First-principles data

Formula & Space group & observed & Functional & V/N [Å3/atom] \\
\hline
Hf4Pd2Ag3Au3 & I4mm & - & r2SCAN & 17.9 \\
Ba$_2$SeTe & #59 & - & r2SCAN & 40.3 \\
Ba$_2$AgPd$_3$Zn$_4$ & #21 & - & HSE06 & 22.3 \\
CaZr$_4$Zn$_5$ & #123 & - & r²SCAN+D3(BJ) & 18.9 \\
IrAlO4 & I41md & - & HSE06 & 9.6 \\
BiSe$_2$Cl$_4$ & #2 & - & HSE06+D3 & 31.2 \\
Ga$_2$AlAs$_3$ & #9 & - & HSE06 & 22.9 \\
Ni$_5$PtAl$_2$ & #139 & - & HSE06 & 11.9 \\
NbWV$_2$S$_5$Te$_3$ & #6 & - & rev-vdW-DF2 & 21.0 \\
Mg$_2$Sc$_2$MnS$_6$ & #12 & - & r2SCAN & 19.4 \\
TaNb$_{11}$ & #10 & - & r2SCAN & 18.0 \\
PtCo$_2$Cu$_3$ & #6 & - & MACE-MPA-0 (machine-learned potential) & 12.4 \\
AgZnInTe$_3$ & #8 & - & HSE06 & 32.3 \\
MgYHgTl & #216 & - & SevenNet-0 (machine-learned potential) & 24.5 \\
KPb$_2$C$_2$O$_6$F & #194 & volume 14.12 Å³/atom (296 K, diffraction) & HSE06+D3 & 14.2 \\
Sc$_3$Se & #63 & - & AM05 & 20.7 \\